MgZnO$_2$ in Pmn2$_1$ / GGA-PBEsol / low-frequency dielectric constant 7.5
Co$_2$TiAl$_4$ in Cm, uniaxially strained by -0.75% along [001] / r²SCAN / density of states within about 0.2 eV of the Fermi energy 0.551 states/eV per atom / E(ε) − E(0) 0.340 meV per atom / stress along the uniaxial loading direction (positive for tension) -1.117 GPa
Mn$_5$Si$_3$ in P6$_3$/mcm, uniaxially strained by +2% along [11-20] / GGA-PBE / computed bandgap energy 0.00 eV; vs lab value: unstrained Mn5Si3 (P63/mcm): band gap 0 eV (metallic, no gap)
La$_4$MnFe$_3$Si$_4$ in P-4m2 / MACE-MPA-0 (machine-learned potential) / ΔE$_f$ -0.58 eV per atom
gallium(II) selenide (GaSe), nanosheet, uniaxial strain ε$_{xx}$ = +1%, x ∥ shortest lattice vector / HSE06@PBE / electron affinity χ 3.77 eV
fcc elemental silver / SCAN / density of states within about 0.2 eV of the Fermi energy 0.254 states/eV per atom / average Fermi velocity 14.75 10⁵ m/s / Hill shear modulus 32.83 GPa / Hill-averaged Young's modulus 89.71 GPa / C11 138.9 GPa / C12 98.13 GPa; vs lab value: shear modulus 30.3 GPa (293 K, isotropic aggregate), Young's modulus 80 GPa (bulk), C11 122.2 GPa, C12 90 GPa (fcc, single crystal)
Ti3Zn in Pm-3m / MACE-MPA-0 (machine-learned potential) / polycrystalline P-wave velocity 5.307 km s⁻¹ / transverse sound velocity v$_t$ of the polycrystalline aggregate 2.634 km s⁻¹ / elastic Debye temperature θ$_D$ 348.1 K
NaBiTe$_2$ in I4$_1$/amd / MACE-MPA-0 (machine-learned potential) / energy relative to the P4/mmm phase -65.02 meV per atom
gamma-TaNO, uniaxially strained by -0.8% along [001] / MACE-MPA-0 (machine-learned potential) / average volume per atom 13.8 Å³ per atom; vs lab value: unstrained TaNO (C2/m): volume 13.51 Å³/atom (diffraction)
WMoSe2Te2 in P21/m / PBE+D3(BJ) / ΔE$_f$ -0.32 eV per atom
RuIr in P-6m2, -2.4% (0001) biaxial strain / GGA-PBE / out-of-plane strain normal to (0001) 1.544 %
Hg$_3$ZnTe$_4$ in Cmmm / r²SCAN / ΔE$_f$ -0.09 eV per atom
Y$_2$TaNbO$_8$ in C2, -2.4% (010) biaxial strain / GGA-PBEsol / reciprocal of the direction-averaged inverse hole effective mass 1.820 m_e / mean in-plane normal stress in the tension-positive convention -9.300 GPa
Zr$_2$NbCN$_2$ in Cm, Cm ordered phase, 56% dissimilar pairs / GGA-PBEsol / average volume per atom 12.5 Å³ per atom
WSSe in R3m, with the lattice vectors of ReSSe / RPBE / computed direct band gap 1.823 eV; vs lab value: WSSe (alloy, P63/mmc): optical gap 1.77 eV (1 layer, micro-photoluminescence peak)
Nb$_2$Mo$_2$Se$_7$Te in Pm / PBE+D3(BJ) / density of states within about 0.4 eV of the Fermi energy 0.398 states/eV per atom